WC predicts that MnCu3 [#221] (remark: not the ground state) has an energy of formation of 0.17 eV/atom.

HSE06+D3(BJ) predicts that Sc2GeAt2 [#166] ((0001) plane strained biaxially by -1%) has a calculated band gap of 0.36 eV.

GFN1-xTB (tight binding) predicts that ordered W0.5Mo0.5S0.5Se1.5 [#11] (external pressure of 1 GPa) (remark: doubtful: it relaxed to a cell whose proportions differ from the given one's by over 8%) has a volume of 18.4 Å³/atom.

hybrid DFT (HSE06) predicts that Ag2AlBiO4 [#10] has an energy of formation of -1.20 eV/atom.

hybrid DFT (HSE06) gives PbO [#216] (remark: doubtful: it includes the strain energy of another functional's geometry) an energy relative to the P4/nmm structure of 300.6 meV/atom.

EAM (force field) predicts that FeCoNi4 [C2/m] has a bulk modulus of 167 GPa.

DFT-PBEsol predicts that ordered CuBS0.5Se1.5 [#7] (remark: doubtful: it relaxed to a cell whose proportions differ from the given one's by over 8%) has a calculated band gap of 1.31 eV.

BEEF-vdW predicts that Rh2Co [#12] has an energy of formation of 0.04 eV/atom.

hybrid DFT (HSE06) gives PbTaNbO6 [P-1] (P-1 order with 33% unlike pairs) a density of 7.146 g/cm³, a mean distance to the nearest neighbour of 1.938 Å, a lattice constant a of 5.368 Å, a lattice constant b of 7.442 Å and a lattice constant c of 7.655 Å.

DFT (r2SCAN) predicts that Pb2CdSnTe4 [I4/mmm] has a volume of 32.6 Å³/atom.

DFT-PBEsol gives AgTlCoCl4 [#82] (parallel spin alignment) a net moment of 0.43 μB/atom.

DFT-PBEsol predicts that Ca4Ni4Al [C2/m] (-0.75% biaxial strain in the (010) plane) has a calculated band gap of 0.00 eV.

PET-OMat-S (machine-learned potential) gives Cs2NaCoC6N6 [#225] (remark: without LO-TO splitting) a top optical phonon of 2200 cm-1.

PBEsol+SOC gives RhCu6Pt [#187] a density of states within about 0.2 eV of the Fermi level of 0.610 states/eV per atom.

When Co0.25Pt0.75 (Pm-3m) is measured, the saturation moment per atom is 0.61 μB. DFT-PBEsol gives CoPt3 [#12] (parallel spin alignment) a net moment of 0.68 μB/atom.

TM predicts that Cu2TeSe6 [#162] (lattice parameters set to Pd2TeSe6 values) (remark: doubtful) has a density of states within about 0.2 eV of the Fermi level of 0.643 states/eV per atom.

AFQMC predicts that SiH3Br [Cmc21] has a cohesive energy of 2.913 eV/atom.

DFT-PBEsol predicts that SrBr2 [P63/mmc] has a calculated band gap of 2.61 eV.

hybrid DFT (HSE06) gives NbCo2 [#194] (-4.5% (10-10) biaxial strain, out-of-plane dimension fixed) (remark: doubtful) a net moment of 1.40 μB/atom.

DFT (r2SCAN) predicts that CoMn2VO6 [#1] (lattice parameters set to CoMn2NbO6 values) (remark: doubtful) has a net moment of 0.20 μB/atom.

DFT-PBEsol predicts that anti-Ruddlesden–Popper Ca4As2O [#139] ((100) plane strained biaxially by -0.75%) has a calculated smallest direct gap of 1.278 eV.

DFT (r2SCAN) predicts that GeV5C5Sn [#25] has a reflectance at 589 nm of 35.59 %, a refractive index at 589 nm of 2.868, an extinction coefficient at 589 nm of 1.689, a refractive index at 193 nm of 1.261 and an extinction coefficient at 193 nm of 2.168.

Experimentally, unstrained ZnO (P63mc) has an electron mass of 0.28 m_e (density-of-states). DFT (r2SCAN) gives rock-salt ZnO [Fm-3m] (-0.5% uniaxial strain along [111]) a mean electron mass of 0.22 m_e.

TASK predicts that Cu2MgGeS2Se2 [#5] has a mean electron mass of 0.28 m_e.

DFT-PBEsol predicts that B2PAs [#122] (uniaxially strained by +0.8% along [001]) has a calculated smallest direct gap of 1.349 eV.

DFT-PBEsol predicts that LaCeMn2Al6 [#225] has an energy of formation of -0.29 eV/atom.

hybrid DFT (HSE06) predicts that Li8TiSnO8 [#38] has a calculated band gap of 5.29 eV.

DFT (LDA) gives fcc Rn a mean electron mass of 0.25 m_e.

rev-vdW-DF2 gives ReSSe [R3m] a lattice constant a of 3.154 Å, a lattice constant c of 19.53 Å, a density of 8.803 g/cm³ and a mean distance to the nearest neighbour of 2.448 Å.

r²SCAN+rVV10 predicts that Nb5MoCo4 [#123] ((001) plane strained biaxially by -1.5%) has a density of states within about 0.2 eV of the Fermi level of 1.141 states/eV per atom.

LAK predicts that KBaBi [#216] has an energy of formation of -0.79 eV/atom.

GLLB-SC gives Sc2S2Se [#71] (sheared by +4.5% between the [001] and [100] axes) a calculated band gap of 2.61 eV.